Pt2MgGa2 (Cm) was studied in PET-OMat-S (machine-learned potential), where its energy of mixing from Pt2Mg3 and Pt2Ga3 in the P-3m1 structure equals -57.56 meV/atom.
Within PBEsol, Sb_Te (site 2 of 2) in Pb2SeTe (No. 74) (12.5% Sb-doped) (remark: doubtful) is found to have a net spin moment of the cell of 0.139 μB and a largest spin moment on one atom of 0.021 μB.
MnAsS4 (No. 12) was studied in r2SCAN+rVV10, where its density of states within about 0.4 eV of the Fermi level equals 0.193 states/eV per atom, its spin polarisation near the Fermi level equals -0.45 % and its largest spin moment on one atom equals 2.848 μB.
the Hg2SiS4(101) surface (No. 121) (15.1 Å slab) was studied in r2SCAN, where its calculated smallest direct gap equals 2.186 eV.
Experiment gives undoped MgGeO3 (Pbca) an optical gap of 5.68 eV (polycrystal, 295 K, diffuse reflectance). Within DD-r2SCANH, Ni substituting for Ge in post-perovskite MgGeO3 (Cmcm) (1 in 6) is found to have a calculated widest gap near the Fermi level of 4.088 eV and a calculated gap between filled and empty levels of 4.088 eV.
Rb2PdCl3I (No. 38) was studied in PBEsol+DMFT, where its largest lasting moment of a d shell in the paramagnet equals 0.012 μB and its largest instantaneous moment of a d shell equals 0.801 μB.
the Pb3Se2Te(110) surface (No. 10) (11.4 Å slab) was studied in mBEEF (remark: doubtful: it includes the strain energy of another functional's geometry), where its surface energy equals 0.30 J/m2.
The (010) surface of Hf4Zr2CN5 (C2/m) (9.6 Å film) was studied in HSE06, where its work function equals 2.79 eV.
Within r2SCAN, PbSnSSe (R-3m) is found to have a lattice constant a of 4.242 Å and a lattice constant c of 41.53 Å.
Within r2SCAN, neutral V_Sb in Ga4P3Sb (No. 121) (simulation box of 32 atoms) is found to have a largest spin moment on one atom of 0.069 μB.
the In3SbTe2(10-10) surface (No. 164) (7.5 Å slab) was studied in r2SCAN, where its electron affinity equals 3.97 eV.
V2MoCr (No. 123) was studied in HSE06, where its calculated band gap equals 0.00 eV.
Sb_Ge in stannite Cu2ZnGeSe4 (No. 121) (substituted fraction x = 1/4) was studied in LDA, where its calculated gap between filled and empty levels equals 0.000 eV.
Within rev-vdW-DF2+SOC, FeCoPt (No. 187) is found to have a density of states within about 0.2 eV of the Fermi level of 0.684 states/eV per atom, a largest spin moment on one atom of 2.697 μB and a largest orbital moment on one atom, in size of 0.065 μB.
Within SevenNet-l3i5 (machine-learned potential), neutral V_Mn in CrMn2Al (No. 123) (32-atom cell, chemical potentials of the pure elements) is found to have a formation energy of 1.89 eV.
Y6NiGe2 (No. 189) was studied in PBEsol, where its bulk modulus equals 67 GPa.
Neutral V_Si (site 6 of 8) in Ir3PtNi4Si8 (No. 6) (simulation box of 32 atoms) was studied in mBEEF, where its density of states within about 0.4 eV of the Fermi level equals 0.315 states/eV per atom.
Within LDA, the TiW2(101) surface (No. 139) (11.9 Å slab) is found to have a work function of 4.30 eV.
Neutral Zn_i in Ba2Pt3Zn6 (No. 157) (33-atom cell, chemical potentials of the pure elements) was studied in r2SCAN, where its formation energy equals -0.12 eV.
Within HSE06, Fe_Cu (site 3 of 3) in Mg3IrCu2 (No. 164) (substituted fraction x = 1/12) (remark: doubtful) is found to have a density of states within about 0.4 eV of the Fermi level of 0.294 states/eV per atom.
Within r2SCAN+D3(BJ)-ATM, Se_N in Ti2N (No. 164) (substituted fraction x = 1/9) is found to have a density of states within about 0.4 eV of the Fermi level of 0.682 states/eV per atom.
In_Ag in Mo6CoAg (No. 200) (substituted fraction x = 1/4) was studied in PBEsol+DMFT, where its largest lasting moment of a d shell in the paramagnet equals 0.525 μB and its largest instantaneous moment of a d shell equals 1.770 μB.
Within SevenNet-l3i5 (machine-learned potential), Sn substituting for In (site 1 of 4) in In4Al3P6As (R3m) (1 in 12) is found to have a substitution energy of 0.45 eV.
Within GAM, the Ag2Cu7(001) surface (No. 71) (12.5 Å slab) is found to have a work function of 4.03 eV.
Ca2V3O8 (C2/m) was studied in PBEsol (remark: doubtful), where its formation energy equals -2.71 eV/atom.
Within r2SCAN+rVV10, a sheet of TaGaOCl4 (No. 5) (1 monolayer) is found to have a mean distance to the nearest neighbour of 2.304 Å, a height between the outermost atoms of 3.342 Å, a lattice constant a of 3.870 Å and a lattice constant b of 7.042 Å.
A sheet of HgPH3 (No. 11) (2-layer stack) was studied in vdW-DF-cx, where its ionization potential equals 5.26 eV.
Neutral V_Sn (5-fold site) in Ca2Pt4ZnSn3 (No. 115) (30-atom cell, chemical potentials of the pure elements) was studied in r2SCAN, where its formation energy equals 1.92 eV.
the Pt6Ni5Al(100) surface (No. 12) (19.4 Å slab) was studied in HSE12, where its calculated band gap equals 0.00 eV.
A (001) film of CaPd2Sn (film thickness ~11 Å, plane indexed on the ordered lattice, Mg replacing the outermost Ca atoms) was studied in HSE06, where its density of states within about 0.2 eV of the Fermi level equals 0.332 states/eV per atom.
Within SevenNet-l3i5 (machine-learned potential), the Heusler TaCo2Al(110) surface (4.2 Å slab) is found to have a surface energy of 1.83 J/m2.
Neutral H_i in Y2PbTe4 (No. 2) (simulation box of 35 atoms) was studied in PBEsol, where its largest shift of a host atom equals 0.185 Å.